Computed values

As4CdGe2Zn (I-4); HSE06; calculated least direct gap: 0.68 eV; density: 5.38 g/cm³; energy above competing phases: 9 meV/atom
La2Co2O3Te2 (I4/mmm); HSE06; calculated least direct gap: 2.27 eV
BaBeSiO4 (Cm); HSE06; calculated least direct gap: 6.38 eV
BHO4Zn2 (P2_1); HSE06; calculated least direct gap: 5.27 eV; vs measured: band gap = 5.33 eV (powder, 295 K, diffuse reflectance)
Bi2Ca5S6Se2 (P-3m1); HSE06; calculated least direct gap: 1.75 eV
Al4As4SeZn (Pmn2_1); HSE06; calculated least direct gap: 2.23 eV
lanthanum copper oxysulfide (P4/nmm); HSE06; calculated least direct gap: 2.89 eV; vs measured: band gap = 3.14 eV (tetragonal, direct)
Ca2O8Pt3 (R-3m); HSE06; calculated least direct gap: 3.07 eV